Task: estimate the LDA result for Hg2SSe [Cm].
Answer: volume 26.4 Å³ per atom

Q: What does LCBOP (force field) give for lonsdaleite (C) [P63/mmc] (+1% biaxial strain in the (0001) plane)?
A: The volume is 5.8 Å³ per atom.
Experiment gives unstrained C (P63/mmc) a volume of 5.66 Å³/atom (diffraction).

Task: estimate the LAK result for InScZnO₄ [No. 160] (+3% uniaxial strain along [1-100]).
Answer: volume 13.2 Å³ per atom

Q: What does PET-MAD-S 1.6 (machine-learned potential) give for InAu₂Sb₃ [No. 44]?
A: The volume is 28.1 Å³ per atom.

Task: estimate the CHGNet 0.3.0 (machine-learned potential) result for KCuZrS₃ [No. 63] (-1% biaxial strain in the (100) plane).
Answer: volume 21.8 Å³ per atom

Task: estimate the PBEsol result for L12 Fe3Ga [Pm-3m] (+1.5% biaxial strain in the (001) plane).
Answer: volume 11.9 Å³ per atom
As measured, unstrained Fe3Ga (Pm-3m) has a volume of 12.67 Å³/atom (diffraction).

Task: estimate the PBE result for Sr₂TiIrO₆ [No. 124].
Answer: volume 12.4 Å³ per atom

Task: estimate the PBEsol result for MgCd₂ZnSe₄ [No. 8].
Answer: volume 26.1 Å³ per atom

Q: What does PBEsol give for Ti₃VSi₈ [No. 21] (+1% biaxial strain in the (001) plane)?
A: The volume is 13.7 Å³ per atom.

Q: What does PBEsol give for TaMoN [No. 119]?
A: The volume is 12.3 Å³ per atom.
Experiment gives TaMoN (P4/nmm) a volume of 12.34 Å³/atom (diffraction).

Q: What does LDA give for FeB-type titanium monosilicide?
A: The volume is 14.2 Å³ per atom.

Q: What does LDA+U give for PZT 50/50 (Pb₂ZrTiO₆) [No. 44]?
A: The volume is 13.0 Å³ per atom.

Q: What does PET-MAD-S 1.6 (machine-learned potential) give for Zn₃As₂S₂Cl₈ [No. 12]?
A: The volume is 27.9 Å³ per atom.

Task: estimate the PBE result for FeCoPtNi [No. 47] (+2% biaxial strain in the (001) plane).
Answer: volume 12.8 Å³ per atom

Task: estimate the rev-vdW-DF2 result for WMo₃Te₈ [No. 44] (-3.6% biaxial strain in the (001) plane).
Answer: volume 23.9 Å³ per atom

Q: What does PBE+D3(BJ) give for Al₃B₃N₄As₂ [No. 156] (at 1.5 GPa)?
A: The volume is 12.1 Å³ per atom.

Task: estimate the PET-MAD-S 1.6 (machine-learned potential) result for PbSnSSe [No. 160] (+1.6% biaxial strain in the (0001) plane).
Answer: volume 27.5 Å³ per atom

Q: What does PET-MAD-S 1.6 (machine-learned potential) give for GeBi₂S₂Te₂ [No. 119]?
A: The volume is 28.2 Å³ per atom.

Q: What does PBE+SOC give for rock-salt NaF [Fm-3m]?
A: The volume is 13.1 Å³ per atom.
In experiments on NaF (Fm-3m), the volume is 12.44 Å³/atom (303 K, diffraction).

Q: What does PBE give for HfPdCo₂Si₄ [No. 6] (at 8 GPa)?
A: The volume is 13.3 Å³ per atom.

Q: What does MACE-MPA-0 (machine-learned potential) give for HfZrPtP [No. 11]?
A: The volume is 17.9 Å³ per atom.

Task: estimate the PBE result for HfMo₃N₄ [No. 10] (-3% biaxial strain in the (001) plane).
Answer: volume 10.0 Å³ per atom

Q: What does PBEsol give for rubidium tetrabromoaurate (RbAuBr₄) [No. 14]?
A: The volume is 33.2 Å³ per atom.
Experiment gives it a volume of 33.87 Å³/atom (diffraction).

Task: estimate the MACE-MPA-0 (machine-learned potential) result for Sc₂InN₃ [No. 12] (C2/m order with 44% unlike pairs).
Answer: volume 11.9 Å³ per atom

Q: What does PBEsol give for Ir₂PtNiSi₄ [No. 6]?
A: The volume is 13.9 Å³ per atom.

Task: estimate the GFN1-xTB (tight binding) result for Ge7Si [P3m1].
Answer: volume 24.0 Å³ per atom

Task: estimate the PBEsol result for HfTi2NiSi4 [Pm] (at 10 GPa).
Answer: volume 13.7 Å³ per atom

Q: What does PBEsol give for Pd₂Ag [No. 63] (at 8 GPa)?
A: The volume is 14.6 Å³ per atom.

Q: What does PBE give for Ge₃SiO₈ [No. 47]?
A: The volume is 9.3 Å³ per atom.

Task: estimate the PBEsol result for AuSbTe₂ [No. 156].
Answer: volume 33.9 Å³ per atom

Q: What does EAM (force field) give for CoAl3 [Pm-3m]?
A: The volume is 14.4 Å³ per atom.

Task: estimate the EAM (force field) result for Mo₆CoAg [No. 200] (-0.8% biaxial strain in the (001) plane).
Answer: volume 15.8 Å³ per atom